Calculated properties

At the DFT-r2SCAN level, AgLiO₄Rb₄ (space group No. 12) shows a cell volume per atom of 17.8 Å³ per atom.
According to DFT-r2SCAN, LaMgO₆RuSr (space group No. 11) has a cell volume per atom of 12.2 Å³ per atom.
At the r2SCANh level, GaO₄Sb (space group No. 109) shows a cell volume per atom of 10.6 Å³ per atom.
According to r2SCAN+U, Co₃O₁₂Si₄ (space group No. 12) has a cell volume per atom of 11.7 Å³ per atom.
At the DFT-r2SCAN level, SrSi2O5 (space group Pmn21) shows a cell volume per atom of 13.9 Å³ per atom.
At the DFT-HSE06 level, Gd₂O₇Ti₂ (space group No. 227) shows a cell volume per atom of 11.9 Å³ per atom.
According to DFT-r2SCAN, Cu3MnFeS4 (space group I-42m) has a cell volume per atom of 17.4 Å³ per atom.
At the DFT-PBE level, CsNpO₄ (space group No. 123) shows a cell volume per atom of 19.9 Å³ per atom.
At the r2SCAN+rVV10 level, Br₂CsH (space group No. 140) shows a cell volume per atom of 33.4 Å³ per atom.
According to DFT-r2SCAN, Mn₃O₆Y (space group No. 50) has a cell volume per atom of 11.4 Å³ per atom.
According to DFT-HSE06, CrMnO₇Y₂ (space group No. 74) has a cell volume per atom of 11.0 Å³ per atom.
At the DFT-r2SCAN level, Ba₂F₆KNa (space group No. 225) shows a cell volume per atom of 17.1 Å³ per atom.
Measurements on AgO3Ta (R3c) find a volume of 12.10 Å³/atom (diffraction). According to DFT-r2SCAN, AgO₃Ta (space group No. 167) has a cell volume per atom of 12.1 Å³ per atom.
At the DFT-PBE level, BiPtSr (space group No. 62) shows a cell volume per atom of 26.7 Å³ per atom.
According to DFT-PBEsol, CrB-type AlZr has a cell volume per atom of 19.2 Å³ per atom.
At the DFT-r2SCAN level, Ba₃CdO₁₂Zr₄ (space group No. 146) shows a cell volume per atom of 14.4 Å³ per atom.
According to r2SCAN+U, Y2CoTiO6 (space group P21/m) has a cell volume per atom of 11.4 Å³ per atom.
According to DFT-PBE, Fe7Co4Si5 (space group Amm2) has a cell volume per atom of 10.9 Å³ per atom.
At the DFT-r2SCAN level, Ge₂PdTb (space group No. 71) shows a cell volume per atom of 19.3 Å³ per atom.
At the HSEsol level, LaCdAlS4 (space group I-4) shows a cell volume per atom of 22.5 Å³ per atom.
In the lab, PdSn (Pnma) shows a volume of 18.74 Å³/atom (diffraction). According to DFT-PBEsol, PdSn (space group Pnma) has a cell volume per atom of 18.9 Å³ per atom.
According to DFT-r2SCAN, Zr5Sb3S (space group P63/mcm) has a cell volume per atom of 21.0 Å³ per atom.
According to DFT-r2SCAN, Ba₂O₉Ti₂Zr₃ (space group No. 123) has a cell volume per atom of 14.1 Å³ per atom.
According to r2SCAN+U, inverse spinel Al₂NiO₄ (space group No. 74) has a cell volume per atom of 9.3 Å³ per atom.
According to DFT-r2SCAN, ThMn12-type Fe₁₂Lu has a cell volume per atom of 13.0 Å³ per atom.
At the DFT-r2SCAN level, Be₃P₂ (space group No. 164) shows a cell volume per atom of 12.2 Å³ per atom.
At the DFT-r2SCAN level, AgF₂O₂Tl (space group No. 2) shows a cell volume per atom of 14.1 Å³ per atom.
At the DFT-r2SCAN level, MnTa (space group No. 221) shows a cell volume per atom of 14.1 Å³ per atom.
According to DFT-r2SCAN, AuBi₂LiSe₄ (space group No. 15) has a cell volume per atom of 26.4 Å³ per atom.
At the DFT-r2SCAN level, Rh₃Sn (space group No. 221) shows a cell volume per atom of 15.1 Å³ per atom.
According to DFT-r2SCAN, BeIn2S4 (space group Fd-3m) has a cell volume per atom of 19.8 Å³ per atom.
According to DFT-r2SCAN, Fe₂H₆N₂S₃ (space group No. 5) has a cell volume per atom of 14.9 Å³ per atom.